Computed values

Calculations on Ga$_3$Ca$_4$Ge in Pmm2, orthorhombic with vdW-DF2 (remark: doubtful: it includes the strain energy of another functional's geometry) yield a ΔH$_f$ of -0.56 eV per atom. Calculations on C$_7$H$_7$NO$_3$S in P$\bar{1}$, triclinic with r²SCAN+rVV10 yield a volume of 9.6 Å^3/atom. Measurements on C7H7NO3S (P-1) find a volume of 10.10 Å³/atom (120 K, diffraction). Calculations on Bi$_2$MnSr in I$\bar{4}$m2, tetragonal (at 6 gigapascals) with N12 yield a magnetic moment of 0.00 μB per atom. Calculations on carbon dioxide in P4$_2$/mnm, tetragonal with MACE-MPA-0+D3(BJ) (machine-learned potential) (remark: doubtful: it relaxed to a cell whose proportions differ from the given one's by over 8%) yield a volume of 17.1 Å^3/atom. When CO2 (Pa-3) is measured, the volume is 14.82 Å³/atom (150 K, diffraction). Calculations on Ga$_5$Sb$_2$AsS$_3$ in Pmm2, orthorhombic with PET-OMAD-S (machine-learned potential) yield a ΔH$_f$ of -0.36 eV per atom. Calculations on SnNb$_2$Ca$_2$Ge in Cmcm, orthorhombic with PBEsol yield a volume of 22.7 Å^3/atom. With rVV10, we obtain for C$_8$H$_{18}$N$_2$Te$_4$ in C2/m, monoclinic (at 2 gigapascals) a lowest q = 0 optical phonon frequency ν$_{opt}$ (minus sign if imaginary) of -60.02 1/cm. Calculations on GaIrCa$_2$O$_6$ in C2/m, monoclinic ((010) plane strained biaxially by -0.75%) with PBEsol yield a computed E$_g$ of 0.00 eV. With vdW-DF-cx, we obtain for Pb$_2$ZnFeO$_6$ in R3, rhombohedral (uniaxially strained by -1.5% along [0001]) a magnetic moment of 0.41 μB per atom. Calculations on CuRuMoW in Pmm2, orthorhombic with LDA yield an electronic density of states near the Fermi level (within about 0.2 eV) of 0.757 states/eV per atom and an avg. Fermi velocity v$_F$ of 3.925 10⁵ m/s. Calculations on GaPdSc in P$\bar{6}$2m, hexagonal with r²SCAN yield a ΔH$_f$ of -0.91 eV per atom. With rMS-RPBEl, we obtain for Pt$_6$TiCd in P4/mmm, tetragonal an electronic density of states near the Fermi level (within about 0.2 eV) of 0.692 states/eV per atom.